First-principles data

| Formula | Space group | Case | Method | Remark | Result | measured |
|---|---|---|---|---|---|---|
| Pd2Pt3Co5 | P2/m | no spin | LDA (VWN) | - | electronic DOS in a window of about ±0.4 eV centered on the Fermi energy 2.153 states/eV per atom | - |
| ZnCdTe2 | R3m | -1.2% biaxial strain in the (0001) plane | GGA-PBE | without LO-TO splitting | highest Γ-point phonon frequency 165 cm-1 | - |
| RuHfPb2O6 | Fm-3m | +2.25% uniaxial strain along [110], other dimensions held | GGA-PBEsol | - | computed Eg 0.00 eV | - |
| PbHgSTe | Pmm2 | - | DFT-LDA | without LO-TO splitting | highest Γ-point phonon frequency 223 cm-1 | - |
| Mg3SeTe2 | P3m1 | - | GGA-PBEsol | - | cell volume per atom 30.8 Å³ per atom | - |
| Mo3NbSe8 | Pmm2 | -0.75% biaxial strain in the (001) plane | r2SCAN+D3(BJ) | doubtful | electronic DOS in a window of about ±0.4 eV centered on the Fermi energy 0.257 states/eV per atom | - |
| B-Ta2O5 | C2/c | +1.2% biaxial strain in the (001) plane | r²SCAN | doubtful | effective mass of electrons 2.11 mₑ | - |
| Pt4GeSi3 | Pm | +0.5% biaxial strain in the (010) plane | GGA-PBEsol | - | electronic DOS in a window of about ±0.2 eV centered on the Fermi energy 0.234 states/eV per atom; E_strain 0.425 meV/atom; average of the two in-plane principal stresses (tension taken as positive) 1.026 GPa | - |
| Nb2CaBaO6 | Fm-3m | on the lattice of BaSrNb2O6 | vdW-DF-cx | - | bulk modulus B 177 GPa | - |
| Mo2WNi | Cmm2 | +0.8% uniaxial strain along [100] | GGA-PBE | - | electronic DOS in a window of about ±0.2 eV centered on the Fermi energy 0.787 states/eV per atom; mean Fermi velocity ⟨vF⟩ 4.604 10⁵ m/s; E_strain 0.595 meV/atom; uniaxial stress (tension positive) 1.564 GPa | - |
| Zn3Mn | Pm-3m | - | GGA-PBEsol | not the ground state | cell volume per atom 13.0 Å³ per atom | volume 14.38 Å³/atom (diffraction) |
| HgLiAs3O6 | R3 | - | GGA-PBEsol | - | lowest zone-centre optic mode frequency (negative when imaginary) 53.94 cm-1; mean clamped-ion dielectric constant 4.106; mean long-wavelength refractive index 2.026; refractive index difference ne − no -0.177 | - |
| Co8RhRu | P3m1 | -1% uniaxial strain along [11-20] | MACE-MPA-0 (machine-learned potential) | - | E_strain 1.096 meV/atom; uniaxial stress (tension positive) -3.030 GPa | - |
| Co2Ru2TiTa | Imm2 | -1.5% biaxial strain in the (010) plane | SevenNet-l3i5 (machine-learned potential) | - | E_strain 5.174 meV/atom; average of the two in-plane principal stresses (tension taken as positive) -4.035 GPa | - |
| SnGa4Se7 | Pc | +1% uniaxial strain along [001] | r²SCAN | - | cell volume per atom 27.3 Å³ per atom | unstrained SnGa4Se7 (Pc): volume 26.25 Å³/atom (293 K, diffraction) |
| B2AsSb | P-4m2 | +2% biaxial strain in the (001) plane, other dimensions held | r²SCAN | - | lowest zone-centre optic mode frequency (negative when imaginary) 161.0 cm-1 | - |